FeSe3O9 in Cc by r2SCAN+U => max. atomic-sphere spin moment m_s 3.47 μB, average spin splitting within 1 eV below the valence band maximum 0.004 eV, splitting between spin-up and spin-down bands averaged over the bottom 1 eV of empty states 0.029 eV, energy of the lowest competing magnetic order relative to the lowest altermagnetic order 0.1 meV per magnetic atom
Ti3Cr3Si5 in C2/m by r2SCAN => max. atomic-sphere spin moment m_s 1.33 μB, energy of the lowest competing magnetic order relative to the lowest altermagnetic order -14 meV per magnetic atom
YbAu4 in I4/m by r2SCAN => max. atomic-sphere spin moment m_s 0.35 μB
Gd4C2Cl3 in Pnma by r2SCAN => max. atomic-sphere spin moment m_s 7.04 μB, energy of the lowest competing magnetic order relative to the lowest altermagnetic order -5.0 meV per magnetic atom
MoMnPt2 in P4/mmm by r2SCAN => max. atomic-sphere spin moment m_s 4.01 μB
Cr2Pt9Au in P4/mmm by r2SCAN => max. atomic-sphere spin moment m_s 3.13 μB
K3LiPa2Se6 in C2/m by r2SCAN+rVV10 => max. atomic-sphere spin moment m_s 0.98 μB
Ag2UO2(PO4)2 in C2/m by r2SCAN => max. atomic-sphere spin moment m_s 0.46 μB, energy of the lowest competing magnetic order relative to the lowest altermagnetic order -23 meV per magnetic atom
CsPd2F5 in Imma by r2SCAN => max. atomic-sphere spin moment m_s 1.35 μB, average spin splitting within 1 eV below the valence band maximum 0.048 eV, splitting between spin-up and spin-down bands averaged over the bottom 1 eV of empty states 0.096 eV, energy of the lowest competing magnetic order relative to the lowest altermagnetic order 3.3 meV per magnetic atom
K2Ag2NpTe4 in C2/m by r2SCAN+rVV10 => max. atomic-sphere spin moment m_s 3.36 μB
paraelectric hexagonal YMnO3 by r2SCAN+U => max. atomic-sphere spin moment m_s 3.24 μB; vs measured: YMnO3 (hexagonal YMnO3 type, P63cm): ordered moment 3.5 μB (for Mn, neutron diffraction)
NpFe2Si2 in I4/mmm by r2SCAN => max. atomic-sphere spin moment m_s 3.55 μB
SrRhCu3 in Cmcm by r2SCAN => max. atomic-sphere spin moment m_s 0.43 μB
NiIn(BO3)2 in P-1 by r2SCAN+U => max. atomic-sphere spin moment m_s 1.12 μB
ScFeGe in P4/nmm by r2SCAN => max. atomic-sphere spin moment m_s 2.87 μB; vs measured: ScFeGe (P-62m): ordered moment 0.53 μB (for Fe, at 4 K, by neutron diffraction, on a single crystal)
SrLaFeO4 in I4mm by r2SCAN+U => max. atomic-sphere spin moment m_s 3.86 μB; vs measured: SrLaFeO4 (K2NiF4 type, I4/mmm): ordered moment 4.96 μB (single crystal, for Fe)
LaFePdSb2 in P2_1/m by r2SCAN => max. atomic-sphere spin moment m_s 2.45 μB
Na4U3TiN8 in C2 by r2SCAN => max. atomic-sphere spin moment m_s 0.84 μB
NbCo2Ru in P4/mmm by r2SCAN => max. atomic-sphere spin moment m_s 1.48 μB, energy of the lowest competing magnetic order relative to the lowest altermagnetic order -26 meV per magnetic atom
CsMnGaF6 in Imma by r2SCAN+U => max. atomic-sphere spin moment m_s 4.22 μB, average spin splitting within 1 eV below the valence band maximum 0.011 eV, splitting between spin-up and spin-down bands averaged over the bottom 1 eV of empty states 0.007 eV, energy of the lowest competing magnetic order relative to the lowest altermagnetic order 0.2 meV per magnetic atom
Ba4Pu3O10 in C2/m by r2SCAN+U => max. atomic-sphere spin moment m_s 3.55 μB
Tl3Y3NpS8 in R-3m by r2SCAN+rVV10 => max. atomic-sphere spin moment m_s 2.93 μB
Cr3Ni7 in C2/m by r2SCAN => max. atomic-sphere spin moment m_s 2.54 μB
LaY2In in P4/mmm by r2SCAN => max. atomic-sphere spin moment m_s 0.33 μB